Simulation summary

| formula | symmetry | system | experiment | theory | remark | result |
|---|---|---|---|---|---|---|
| titanium(IV) sulfide | P4_2/mnm, tetragonal | - | TiS2 (C2/m): volume = 39.12 Å³/atom (diffraction) | DFT-r2SCAN | - | volume per atom 19.6 A^3/atom |
| Pb6S2Se3Te | P-3m1, trigonal | neutral Vac_Se (site 1 of 2), simulation box of 48 atoms | - | DD-RSH-CAM | - | theoretical maximum bandgap in the neighbourhood of the Fermi energy 0.506 eV; theoretical HOMO-LUMO gap 0.506 eV |
| Cu2GeSeS2 | Cc, monoclinic | - | - | DFT-r2SCAN | - | ΔHf -0.37 eV/atom |
| CoIr9Ru2 | P4/mmm, tetragonal | Rh_Co, 1/4 substitution | - | DFT-r2SCAN | doubtful | total magnetization of the cell 5.675 μB; maximum atom-resolved spin moment 1.957 μB |
| NiTiSi4 | C2/m, monoclinic | neutral Vac_Ti, simulation box of 36 atoms | - | DFT-HSE06 | - | density of states within about 0.4 eV of the Fermi energy 0.258 states/eV per atom |
| L12 Fe3Ga | Pm-3m | Pd substituting for Fe, 1 in 24 | - | DFT-HSE06 | doubtful: it includes the strain energy of another functional's geometry | substitutional energy -0.90 eV |
| IrMo3 | Pm-3n, cubic | Bi_Mo, 1/24 substitution | - | DFT (LDA) | doubtful: it includes the strain energy of another functional's geometry | substitutional energy 2.79 eV |
| (010)-oriented zinc metatitanate surface | Cmc2_1, orthorhombic | 6.8 Å slab | - | DFT-PBEsol | - | ionization energy 6.49 eV |
| (100)-oriented CoHfSi surface | I4/mmm, tetragonal | 3.7 Å slab | - | DFT-HSE06 | doubtful: it includes the strain energy of another functional's geometry | surface formation energy 2.62 J/m2 |
| (100)-oriented In5Nb2 surface | P4/mbm, tetragonal | 15.0 Å slab | - | DFT-r2SCAN | - | theoretical band gap Eg 0.00 eV |
| Pd4Ag2Au | C2 | - | - | v2-sregTM | - | density of states within about 0.4 eV of the Fermi energy 0.946 states/eV per atom |
| (110)-oriented CuPt4 surface | I4/m, tetragonal | 12.9 Å slab | - | r2SCAN+rVV10 | - | surface formation energy 2.71 J/m2 |
| HgGePAs | Cc, monoclinic | - | - | DFT-PBEsol | - | calculated density 6.634 g/cm³; mean nearest-neighbor separation 2.420 angstrom; a-axis lattice constant 8.244 angstrom; unit cell dimension b 8.252 angstrom; unit cell dimension c 6.893 angstrom; lattice angle β of the conventional cell 126.0 ° |
| NiPdTaTe3 | - | neutral Pd_Ni in a sheet, 36-atom cell, μi = μi(pure element) | - | AM05 | doubtful: it includes the strain energy of another functional's geometry | E_f 0.10 eV |
| Co2MgO3 | Immm, orthorhombic | - | - | DFT-r2SCAN | not the ground state; doubtful | DOS spin polarization near EF -98.69 % |
| Ti2BN | Cmcm, orthorhombic | - | - | DFT-r2SCAN | - | volume per atom 10.1 A^3/atom |
| (10-10)-oriented InAuSc surface | P6_3/mmc, hexagonal | 4.1 Å slab | - | SOGGA | - | workfunction 3.21 eV |
| (11-20)-oriented AgYSe2 surface | P-3m1, trigonal | 12.1 Å slab | - | MS-PBEl | doubtful: it includes the strain energy of another functional's geometry | surface formation energy 0.46 J/m2 |
| HfTaCN | R-3m | (11-20) surface, 7.9 Å film | - | HISS | doubtful: it includes the strain energy of another functional's geometry | surface formation energy 3.39 J/m2 |
| ZnSnSi2O7 | C2/c | - | - | sX-LDA | - | theoretical maximum bandgap in the neighbourhood of the Fermi energy 4.756 eV; theoretical HOMO-LUMO gap 4.756 eV |
| (100)-oriented Ti3WC4 surface | I4/mmm, tetragonal | 8.6 Å slab | - | r2SCAN+SOC | - | workfunction 3.94 eV |
| (100)-oriented SrRbCl3 surface | Pnma, orthorhombic | 7.9 Å slab | - | DFT-r2SCAN | - | surface formation energy 0.29 J/m2 |
| Ga3In4P6As | R3m, rhombohedral | B_Ga (site 1 of 3), 1/9 substitution | - | SOGGA11-X | - | theoretical maximum bandgap in the neighbourhood of the Fermi energy 2.451 eV; theoretical HOMO-LUMO gap 2.451 eV |
| normal spinel magnesium aluminum oxide | - | Pd_Al, 1/16 substitution | - | r2SCAN+rVV10 | - | total magnetization of the cell 1 μB; maximum atom-resolved spin moment 0.582 μB |
| Mg2IrZn2 | C2/c | - | - | DFT-PBEsol | - | ΔHf -0.24 eV/atom |
| Mo12Ir2PtAl | Pmm2 | - | - | DFT-r2SCAN | - | a-axis lattice constant 4.958 angstrom; unit cell dimension b 4.968 angstrom; unit cell dimension c 9.951 angstrom |
| (11-20)-oriented HgCaBr2 surface | R-3m, rhombohedral | 6.2 Å slab | - | MVS | - | ionization energy 5.28 eV |
| Ti2Mo | I4/mmm | (001) surface, 4.7 Å film | - | DFT-HSE06 | - | theoretical band gap Eg 0.00 eV |
| (100)-oriented ordered Ga0.5Al0.5As surface | Imm2, orthorhombic | 5.6 Å slab | - | DFT-r2SCAN | - | density of states within about 0.2 eV of the Fermi energy 0.380 states/eV per atom |
| Pt9CoFe2 | P4/mmm, tetragonal | neutral Pt_Fe, simulation box of 48 atoms | - | DFT-r2SCAN | not the ground state | mean radial displacement of the defect's first coordination shell (positive outward) 0.041 angstrom; maximum atomic displacement in the host lattice 0.049 angstrom |
| Cu2Pt9W | P4/mmm, tetragonal | neutral Cu_Pt (site 3 of 4), simulation box of 48 atoms | - | r2SCAN+SOC | - | density of states within about 0.4 eV of the Fermi energy 0.832 states/eV per atom |
| SnI2O6F2 | P21 | neutral F vacancy (site 2 of 2), 44-atom cell, from the pure elements | - | r2SCAN+D3(BJ) | - | E_f 4.64 eV |